Calculated properties

Task: estimate the DFT-PBE result for cuprous oxide (Cu₂O) (space group Pn3̄m, cubic) (-1.2% (111) biaxial strain).
Answer: volume 13.3 Å³/atom
In experiments on unstrained Cu2O (Pn-3m), the volume is 12.96 Å³/atom (diffraction).

Q: What does AM05 give for Sr₂InTaO₆ (space group Fm3̄m, cubic)?
A: The volume is 13.7 Å³/atom.
Experimentally, Sr2InTaO6 (Fm-3m) has a volume of 13.84 Å³/atom (diffraction).

Task: estimate the SevenNet-l3i5 (machine-learned potential) result for CoNi₂Si₆ (space group P3̄m1, trigonal).
Answer: volume 13.1 Å³/atom

Task: estimate the DFT-r2SCAN result for V₃W₄N₇ (space group P3m1, trigonal) (-1.6% strain applied along the [0001] axis).
Answer: volume 9.4 Å³/atom

Task: estimate the RPBE result for AlMn (space group Pm3̄m, cubic) (remark: not the ground state).
Answer: volume 14.2 Å³/atom

Q: What does DFT-PBE give for Hf₂TiC₂N (space group P3m1, trigonal)?
A: The volume is 11.6 Å³/atom.

Q: What does PET-OMat-S (machine-learned potential) give for InNbO4 (space group Cmmm) (+1.2% biaxial strain in the (010) plane)?
A: The volume is 13.2 Å³/atom.
Experimentally, unstrained InNbO4 (P2/c) has a volume of 11.96 Å³/atom (diffraction).

Q: What does rev-vdW-DF2 give for Zr₃Ta₃C₄Ge₂ (space group P3m1, trigonal)?
A: The volume is 17.5 Å³/atom.

Task: estimate the r²SCAN+rVV10 result for Al₂SeS (space group P6̄m2, hexagonal) (-2.25% (0001) biaxial strain).
Answer: volume 22.6 Å³/atom

Task: estimate the DFT-PBE result for CsBa₂AsCl₂ (space group P6̄m2, hexagonal).
Answer: volume 39.7 Å³/atom

Q: What does PET-OMAD-S (machine-learned potential) give for zirconium titanate (ZrTiO₄) (space group P4̄m2, tetragonal)?
A: The volume is 10.4 Å³/atom.

Q: What does MACE-MPA-0 (machine-learned potential) give for BaPbCu₂O₄ (space group Amm2, orthorhombic)?
A: The volume is 16.2 Å³/atom.

Q: What does PBE+D3(BJ) give for niobium pentoxide (Nb₂O₅) (space group P2₁/m, monoclinic) (+1.2% strain applied along the [100] axis)?
A: The volume is 12.9 Å³/atom.
In experiments on unstrained Nb2O5 (C2/c), the volume is 11.91 Å³/atom (diffraction).

Q: What does Stillinger-Weber (force field) give for Hg2Zn2SeTe3 (space group Pm) (+2% biaxial strain in the (001) plane)?
A: The volume is 30.1 Å³/atom.

Q: What does DFT-PBE give for NaBiSSe (space group I41md) (-0.5% biaxial strain in the (110) plane)?
A: The volume is 25.4 Å³/atom.

Task: estimate the PW91 result for MnNiCl4 (space group Cmmm).
Answer: volume 20.2 Å³/atom

Q: What does DFT (LDA) give for InAlO₃ (space group P6₃/mmc, hexagonal) (+1% (101̄0) biaxial strain)?
A: The volume is 10.8 Å³/atom.

Task: estimate the DFT-PBEsol result for CdHgPBr (space group Pmm2, orthorhombic) (+1.5% strain applied along the [010] axis).
Answer: volume 29.3 Å³/atom

Task: estimate the DFT-r2SCAN result for HgZnSe2 (space group P3m1) (+0.8% biaxial strain in the (0001) plane).
Answer: volume 26.3 Å³/atom

Task: estimate the MACE-MPA-0 (machine-learned potential) result for Ta₃AlC₂ (space group P6₃/mmc, hexagonal) (+1.5% strain applied along the [0001] axis).
Answer: volume 13.2 Å³/atom
Experiment gives unstrained Ta3AlC2 (P63/mmc) a volume of 13.18 Å³/atom (293 K, diffraction).

Q: What does rigid-ion Morse (force field) give for rock-salt nickel oxide (-0.8% (110) biaxial strain) (remark: not the ground state)?
A: The volume is 9.1 Å³/atom.
When unstrained NiO (Fm-3m) is measured, the volume is 9.08 Å³/atom (diffraction).

Task: estimate the SCAN result for V₂MoRu (space group Fm3̄m, cubic) (pressure: 6 GPa).
Answer: volume 13.4 Å³/atom

Task: estimate the rev-vdW-DF2 result for CdZnSSe (space group Amm2, orthorhombic).
Answer: volume 20.8 Å³/atom

Q: What does optB88-vdW give for Nb₄P₂O (space group P6̄m2, hexagonal) (pressure: 8 GPa)?
A: The volume is 15.4 Å³/atom.